DFT-r2SCAN gives Ti2Al3 (I4/mmm, #139) a volume per atom of 16.0 Å^3/atom.

DFT (LDA) gives phosphorus (P) (R-3m, #166) (under 2 GPa) a volume per atom of 19.3 Å^3/atom. In experiments on P (Cmce) at ambient pressure, the volume is 19.03 Å³/atom (293 K, diffraction).

DFT-r2SCAN gives ordered PbS0.625Se0.375 (C2/m, #12) (ordered C2/m structure with 46% unlike-atom pairs) a volume per atom of 27.7 Å^3/atom.

DFT (LDA) predicts that silver hexafluorotitanate (Ag2TiF6) (P-31m, #162) has a volume per atom of 13.5 Å^3/atom.

r2SCAN+D3(BJ) gives C14H16N2O6 (P-1, #2) (under 4 GPa) a volume per atom of 7.3 Å^3/atom. Measurements on C14H16N2O6 (P-1) at ambient pressure find a volume of 9.51 Å³/atom (298 K, diffraction).

MACE-MPA-0 (machine-learned potential) predicts that ZnBi2PbO6 (R3, #146) has a volume per atom of 14.9 Å^3/atom.

SCAN+rVV10 gives W2ZrS5Te (P3m1, #156) a volume per atom of 20.4 Å^3/atom.

r2SCAN+D3(BJ) gives ordered PtSSe0.5Te0.5 (P21/m, #11) (under 0.5 GPa) a volume per atom of 20.7 Å^3/atom.

DFT-r2SCAN predicts that Sc4Ag2NiAl (R-3m, #166) has a volume per atom of 18.8 Å^3/atom.

DFT-r2SCAN predicts that LaPb (Pm-3m, #221) has a volume per atom of 32.6 Å^3/atom.

DFT-r2SCAN predicts that MgPtNiIn (F-43m, #216) (-1% uniaxial deformation along [111]) has a volume per atom of 15.6 Å^3/atom.

HSE03 predicts that SrYMg4Pt2 (Amm2, #38) has a volume per atom of 23.2 Å^3/atom.

WC predicts that CsKMgPb (Ama2, #40) has a volume per atom of 43.0 Å^3/atom.

DFT-HSE06 gives Li2MgSiS4 (I-4, #82) (+1% biaxial strain parallel to (001)) a volume per atom of 20.4 Å^3/atom.

PET-OMat-S+D3(BJ) (machine-learned potential) predicts that MgSn2As2 (Cmc21, #36) (-1% uniaxial deformation along [100]) has a volume per atom of 23.9 Å^3/atom.

vdW-DF3-opt2 predicts that SrAg4 (I4/mmm) (+1.6% biaxial strain in the (100) plane) has a volume per atom of 22.9 Å^3/atom.